SrTiO₃–BaTiO₃ perovskite superlattice with (111) orientation, 3 and 1 cation planes in turn, stress-free, space group Cm by DFT (PBEsol) (remark: not checked against measurements; its symmetry isn't settled) => calculated VBM–CBM gap 2.0 eV
rock salt ZnO with Li on 8.33% of the cation sites and Ga on 8.33% of the cation sites, stress-free, one quasi-random Zn40Li4Ga4O48 cell by DFT (r2SCAN) (remark: the same calculation in HSE06 missed its lab check) => calculated VBM–CBM gap (counting any defect levels) 1.7 eV
(In, Ta) co-doped monoclinic ZrO₂ (P21/c) with 12.5% In and 12.5% Ta on the cation sites, zero stress, one Zr₂₄In₄Ta₄O₆₄ special quasirandom structure (SQS) by hybrid DFT (HSE06) (remark: not checked against measurements) => calculated VBM–CBM gap (counting any defect levels) 5.0 eV
Y-doped, O-deficient tetragonal ZrO₂ (P42/nmc) with Y on 12.5% of cation sites and compensating vacancies on 3.12% of O sites, Zr₂₈Y₄O₆₂ SQS supercell, one configuration, matched to the polar phase's (111) plane at -2% biaxial strain, own lowest-energy orientation by HSE06 on r²SCAN+rVV10 geometries (remark: not checked against measurements) => calculated VBM–CBM gap (counting any defect levels) 5.5 eV
SmScO₃ (samarium scandate) (Pnma) by HSE06 on r²SCAN+rVV10 geometries (remark: 4f levels left out) => calculated VBM–CBM gap 6.2 eV [measured: SmScO3 (Pnma): band gap 5.55 eV (film, ellipsometry)]
Al-doped, O-deficient tetragonal HfO₂ (P42/nmc) with Al on 6.25% of cation sites and compensating vacancies on 1.56% of O sites, Hf₃₀Al₂O₆₃ SQS supercell, one configuration, matched to the polar phase's (001) plane at 0% biaxial strain, own lowest-energy orientation by HSE06 on r²SCAN+rVV10 geometries (remark: not checked against measurements; the tetragonal cell is distorted, and is tetragonal only on average) => calculated VBM–CBM gap (counting any defect levels) 5.9 eV
AlN (wurtzite, overall cation-site occupancy: Mg 12.5%, Zr 12.5%, dopants only in every other basal plane), unstrained Al₃₆Mg₆Zr₆N₄₈ supercell by hybrid DFT (HSE06) (remark: this method missed its lab check) => calculated VBM–CBM gap (counting any defect levels) 3.6 eV
α-PbO2-type TiO2 with 2 Lu for Ti and 1 O vacancy in 8 formula units, lowest arrangement found, stress-free, space group P1 by HSE06 on r²SCAN+rVV10 geometries (remark: not checked against measurements; the α-PbO2-type cell is probably only metastable; the α-PbO2-type cell is partly reconstructed; the α-PbO2-type cell's phonons weren't tested; 4f levels left out) => calculated VBM–CBM gap 4.4 eV
tetragonal (P42/nmc) Hf0.5Zr0.5O2 with Ca on 3.12% of the cation sites and compensating vacancies on 1.56% of the O sites, clamped to the polar phase's (111) plane at +2% biaxial strain, in its own lowest orientation, one quasi-random Zr16Hf15CaO63 cell by HSE06 on r²SCAN+rVV10 geometries (remark: not checked against measurements; the tetragonal cell is distorted, and is tetragonal only on average) => calculated VBM–CBM gap (counting any defect levels) 5.6 eV
AlN (wurtzite), Mg content 16.7% and Zr content 16.7% of cation sites, (0001) layer biaxially strained by -1%, one Al₃₂Mg₈Zr₈N₄₈ quasirandom cell, no configurational averaging by HSE06 on r²SCAN+rVV10 geometries (remark: this method missed its lab check) => calculated VBM–CBM gap (counting any defect levels) 3.2 eV
Sr₂TiO₄:Pb (Ruddlesden-Popper structure, 4 Pb in place of Sr per 4 f.u.), space group P21/m, lowest-energy configuration sampled, fully relaxed at zero pressure by DD-PBE0 on r²SCAN+rVV10 geometries (remark: not checked against measurements) => calculated VBM–CBM gap 3.5 eV
rock salt-type Ga₀.₇₅Sc₀.₂₅N:Lu (2.08% of cations), zero stress, one Ga₃₅Sc₁₂LuN₄₈ special quasirandom structure (SQS) by HSE06 on r²SCAN+rVV10 geometries (remark: this method missed its lab check) => calculated VBM–CBM gap (counting any defect levels) 2.6 eV
wurtzite AlN with 16.7% B on the cation sublattice, the B atoms filling neighboring basal planes in turn, Al₄₀B₈N₄₈ cell relaxed to zero stress, P reversal in 48 f.u., lowest-energy path obtained with no constraints imposed by HSE06 on r²SCAN+rVV10 geometries => calculated VBM–CBM gap (at the transition state) 4.7 eV
cation–anion codoped Pca2₁ ZrO₂ (Nb on 3.12% of cation sites, N on 1.56% of anion sites), σ = 0, Zr₃₁NbO₆₃N SQS (one configuration), homogeneous P reversal through Pbcm, O anions traversing the metal planes by HSE06 on r²SCAN+rVV10 geometries => calculated VBM–CBM gap (at the transition state) 4.7 eV
polar o-ZrO₂ with 6.25% of the cations replaced by La and 1.56% of the O sites left vacant as compensation, (001) layer biaxially strained by 0%, one Zr₃₀La₂O₆₃ quasirandom cell, no configurational averaging by HSE06 on r²SCAN+rVV10 geometries (remark: not checked against measurements) => calculated VBM–CBM gap (counting any defect levels) 4.9 eV
layered hexagonal Ga₀.₇₅Sc₀.₂₅N doped with 2.08 cat% Gd, held flat, zero stress, one Ga₃₅Sc₁₂GdN₄₈ special quasirandom structure (SQS) by HSE06 on r²SCAN+rVV10 geometries (remark: this method missed its lab check; 4f levels left out) => calculated VBM–CBM gap (counting any defect levels) 2.7 eV